Calculated properties

MgPt2Al in I4/mmm
functional: DFT (PBEsol)
cell volume per atom: 14.6 Å^3/atom

FrNaH2 in P4/nmm
functional: r2SCAN meta-GGA
cell volume per atom: 23.4 Å^3/atom

Mg2NiAg in Fm-3m
functional: r2SCAN meta-GGA
cell volume per atom: 15.9 Å^3/atom

Ni3GaTe2 in P63/mmc
functional: r2SCAN+D3(BJ)
cell volume per atom: 17.9 Å^3/atom

AlGa₃Ge₄O₁₄ in P1
functional: DFT (PBEsol)
cell volume per atom: 12.0 Å^3/atom

AlCr₃MnSe₈Zn in R3m
functional: MACE-MPA-0 (machine-learned potential)
cell volume per atom: 21.5 Å^3/atom

BeHgS₄Zn₂ in R3m
functional: MACE-MPA-0 (machine-learned potential)
cell volume per atom: 20.3 Å^3/atom

CdO in Pm-3n
functional: MACE-MPA-0+D3(BJ) (machine-learned potential)
cell volume per atom: 20.6 Å^3/atom
measured: CdO (Fm-3m): volume 12.94 Å³/atom (diffraction)

ordered Zr₀.₇₅Ti₀.₂₅Pd₃ in P3̄m1
functional: DFT (PBEsol)
cell volume per atom: 15.4 Å^3/atom

HfP₃Y₂ in C2/m
functional: PET-OMat-S (machine-learned potential)
cell volume per atom: 20.9 Å^3/atom

Nb₄NiZr₄ in I4/mmm
functional: DFT (PBEsol)
cell volume per atom: 18.5 Å^3/atom

ordered In₃Se₀.₅S₀.₅ in P2/m
functional: r2SCAN meta-GGA
cell volume per atom: 26.0 Å^3/atom

Mg₃O₈V₂Zn in R3̄m
functional: MACE-MPA-0 (machine-learned potential)
cell volume per atom: 10.9 Å^3/atom

LaScO4 in Cm
functional: DFT (PBEsol)
cell volume per atom: 12.7 Å^3/atom

CaIr₂Sn₂ in P4/nmm
functional: r2SCAN meta-GGA
cell volume per atom: 21.4 Å^3/atom

Br₂Cl₄HfTl₂ in C2/m
functional: vdW-DF-C09
cell volume per atom: 27.6 Å^3/atom